HSE06 hybrid DFT gives SrPbTi2O6 [Fm-3m, no. 225] (remark: doubtful: the k-points may have missed a band edge, or a crossing of bands) a theoretical E_g^dir of 3.413 eV. When MnGeO3 (R-3) is measured, the ordered moment is 4.6 μB (for Mn, at 4.2 K, by neutron diffraction, on a powder). HSE06 hybrid DFT gives manganese metagermanate ilmenite ([0001] axis strained uniaxially by -3.6%) a theoretical E_g^dir of 3.498 eV and a maximum site-projected spin moment of 4.561 μ_B. DFT (PBE) gives ordered MgS0.6Se0.4 [R3m, no. 160] a theoretical E_g^dir of 2.640 eV. HSE06@PBE gives Al2GaP2As [Imm2] a theoretical E_g^dir of 2.289 eV. HSE06 hybrid DFT predicts that sodium hexachlorotitanate(IV) [Fm-3m, no. 225] has a theoretical E_g^dir of 3.319 eV. r2SCAN meta-GGA gives BiAlO2Te [I4mm, no. 107] a theoretical E_g^dir of 1.994 eV. HSE06@PBE gives W2MoO9 [P-3m1, no. 164] (biaxial ε_∥ = +2%, (0001) plane) a theoretical E_g^dir of 2.075 eV. GLLB-SC gives a 2D sheet of Bi2Te2Se a theoretical E_g^dir of 2.165 eV. GW (G0W0 from LDA) predicts that ordered Mg0.5Hg0.5I2 [P-4m2, no. 115] (biaxial ε_∥ = +0.75%, (001) plane) has a theoretical E_g^dir of 2.893 eV. optB88-vdW predicts that Zr2S3Se [Imm2] (remark: doubtful: the gap is so narrow that the bands may be crossed or inverted) has a theoretical E_g^dir of 0.105 eV. DFT (PBEsol) predicts that CaZnF4 [I41/amd] has a theoretical E_g^dir of 4.351 eV. HSE06@PBE gives ordered WS1.5Se0.5 [P3m1, no. 156] a theoretical E_g^dir of 1.958 eV. r²SCANh predicts that Sn2CO2 [I-4m2] has a theoretical E_g^dir of 1.191 eV. HSE06 hybrid DFT gives aluminum orthotantalate [Cmmm, no. 65] a theoretical E_g^dir of 3.399 eV. r²SCAN+rVV10 gives ordered GaSe0.5S0.5 [P-6m2, no. 187] a theoretical E_g^dir of 1.496 eV. HSE06 hybrid DFT gives cubic ruthenium ditelluride a theoretical E_g^dir of 0.932 eV.